First-principles data

As5Br21Pd3 (P-1) / DFT-HSE06 / theoretical bandgap energy 2.41 eV
BBaNaO3 (C2/m) / PBE0 / theoretical bandgap energy 6.23 eV
LiMn2O6V (R3) / r²SCAN+U / theoretical bandgap energy 0.36 eV
CaHfLu2O6 (R3) / DFT-HSE06 / theoretical bandgap energy 6.10 eV
Ba3Lu4O9 (R3) / DD-r²SCANH with spin-orbit coupling / theoretical bandgap energy 6.02 eV [experimental value: band gap = 5.64 eV (powder, diffuse reflectance)]
Pd2Rh2V (Cmcm) / DFT-r2SCAN / theoretical bandgap energy 0.00 eV
BBeCo3Ta (P6/mmm) / DFT-r2SCAN / theoretical bandgap energy 0.00 eV
Li2La3O(BO3)3 (Cm) / DFT-r2SCAN / theoretical bandgap energy 4.72 eV